Calculations on ZnHgSe2 (P21/m) with B3LYP yield a calculated band gap E$_{g}$ of 1.52 eV. Calculations on Hf$_{3}$NiP (Cmcm, No. 63) with PBEsol yield a lowest zone-centre optic mode frequency (negative when imaginary) of 61.55 1/cm. With HSE06@PBE, we obtain for MgZn3O4 (Pm) (-1.5% uniaxial strain along [001]) a calculated band gap E$_{g}$ of 3.12 eV. In the lab, MgZn3O4 (alloy, P63mc) shows a band gap of 3.83 eV (film, optical absorption). With r2SCAN, we obtain for BiInO3 (Pna21) (-1.6% uniaxial strain along [010]) a harmonic mean of the directional hole effective masses of 2.242 m₀, an elastic strain energy of 1.626 meV per atom and a uniaxial tensile stress (negative in compression) of -2.132 GPa.